DFT results

r2SCAN+rVV10 run on FeF4 (iron tetrafluoride) (Cmmm), +1.5% uniaxial strain along [100] (remark: not the ground state) finished: highest Γ-point phonon frequency of the simulation cell = 793.5 cm-1, largest local magnetic moment (spin contribution) = 3.190 μ_B, strain energy = 0.024 meV/atom, stress along the uniaxial loading direction (positive for tension) = -0.006 GPa
DFT-LDA run on C2CoN2S2 (C2/m) finished: largest local magnetic moment (spin contribution) = 0.692 μ_B; vs lab value: ordered moment 3.018 μB (for Co, 1.5 K, powder neutron diffraction)
GGA-PBEsol run on CGe5 (P-3m1) (remark: without LO-TO splitting) finished: highest optical phonon frequency at Γ = 615 cm-1
r²SCAN run on chalcopyrite magnesium silicon arsenide (I-42d) finished: calculated electronic band gap = 1.53 eV; vs lab value: optical gap 1.83 eV (at an unstated temperature)
PET-OMat-S (machine-learned potential) run on chalcopyrite ZnSnP2 (I-42d), -0.8% uniaxial strain along [001] (remark: without LO-TO splitting) finished: highest optical phonon frequency at Γ = 344 cm-1
HSE run on Ga2AlPTe3 (Cm) finished: average volume per atom = 27.8 A^3/atom
rSCAN run on Al5As4In2Sb3 (R3m) (remark: doubtful: it includes the strain energy of another functional's geometry) finished: E_form = -0.39 eV atom⁻¹
HSE run on MgNi4Ti (F-43m) finished: calculated electronic band gap = 0.00 eV
PET-OMAD-S (machine-learned potential) run on InRh2Y3 (P4/mmm) finished: E_form = -0.73 eV atom⁻¹
optB86b-vdW run on Ir4N (Pm-3m) finished: lowest optical phonon frequency at Γ (imaginary shown as negative) = -356.2 cm-1
DFT-LDA run on ClI5IrP3Rh2 (Cm) finished: formation energy referenced to the P31m phases of Rh3P3I5Cl and Ir3P3I5Cl = -2.039 meV/atom
DFT-LDA run on Mg2BeHgTe4 (P-42m) (remark: doubtful: it includes the strain energy of another functional's geometry) finished: formation energy referenced to the P-43m phases of Be3HgTe4 and Mg3HgTe4 = 11.55 meV/atom
GGA-PBEsol run on AlCu3S4 (I-42m) finished: C33 = 119.4 GPa, C44 = 35.91 GPa, isotropic Poisson ratio (VRH) = 0.383, longitudinal sound velocity vl (polycrystalline) = 5.508 km/s, polycrystalline shear wave velocity = 2.395 km/s, θD from elastic constants = 310.1 K
r²SCAN run on antifluorite lithium telluride finished: lowest optical phonon frequency at Γ (imaginary shown as negative) = 251.0 cm-1, ε∞ (isotropic average) = 4.558, direction-averaged n(0) = 2.135, double refraction (ne − no) = 0.000
GGA-PBEsol run on AlGa3O6 (R-3) finished: average volume per atom = 9.7 A^3/atom
MACE-MPA-0+D3(BJ) (machine-learned potential) run on Ag2BGaO4 (I-4), +1.5% biaxial strain in the (001) plane, other dimensions held finished: strain energy = 4.747 meV/atom, mean in-plane stress (negative in compression) = 4.267 GPa
LDA (VWN) run on CGe4Sn (P3m1) finished: near-Fermi-level density of states (DOS, window half-width ≈ 0.2 eV) = 0.177 states/eV per atom
DSH run on Br2PtTe (P21/m) finished: calculated lowest direct band-gap energy E_dir = 2.116 eV
GGA-PBEsol run on Ag2Ca3Pd (P4/mmm) finished: average volume per atom = 23.0 A^3/atom
vdW-DF3-opt2 run on PbSe4Sn2Zn (C2/m) (remark: doubtful: it includes the strain energy of another functional's geometry) finished: E_form = -0.44 eV atom⁻¹
SG4 run on Au2InMg3 (P4/mmm) (remark: without LO-TO splitting) finished: highest optical phonon frequency at Γ = 274 cm-1
GGA-PBEsol run on hexagonal close-packed lutetium, +1% biaxial strain in the (11-20) plane finished: resistivity ρ at 300 K = 39.5 uOhm cm; vs lab value: unstrained Lu (hcp, P63/mmc): resistivity 60 μΩ cm (298 K)
PET-OMat-S (machine-learned potential) run on CoO2Pt (R-3m), -1.5% biaxial strain in the (10-10) plane finished: strain energy = 7.537 meV/atom, mean in-plane stress (negative in compression) = -7.801 GPa
HSEsol+SOC run on N4Nb2TaZr (Pmm2) finished: calculated electronic band gap = 0.00 eV